Ir2ZrCa in P4/mmm; LDA; computed energy gap 0.00 eV
InFeBa2O6 in Fm-3m; TASK (remark: not the ground state); computed energy gap 0.00 eV
ordered BaGaTa0.5Nb0.5O5 in P-1, +2.4% equibiaxial strain in (001), other strain components zero; HSE06; computed energy gap 4.52 eV
SnPb4Se2Te3 in R3m; HISS; computed energy gap 0.87 eV
ScRbO2 in P63/mmc, +2% uniaxial deformation along [1-100], cell otherwise fixed; MS0; computed energy gap 4.11 eV
Pd4NiCoFe2P4 in I-42m; HSE06; computed energy gap 0.00 eV
ordered W0.5Mo0.5O2 in Cmmm, ε_[001] = -2.25%, uniaxial; r2SCAN-L; computed energy gap 0.00 eV
ZrAg3NaSe4 in P-43m; HISS; computed energy gap 2.47 eV
2H-tin disulfide in P-3m1, [11-20]–[1-100] shear strain: +3%; PBE0; computed energy gap 2.73 eV; vs expt.: unstrained SnS2 (hexagonal, P-3m1): band gap 2.3 eV
CaNi3 in R-3m; OFR2; computed energy gap 0.00 eV
SnBaLiNaO4 in I-4; RS-DDH; computed energy gap 5.41 eV
germanium telluride (GeTe) in P63/mmc; HSE06; computed energy gap 0.00 eV; vs expt.: GeTe (distorted rock salt, R3m): band gap 0.6 eV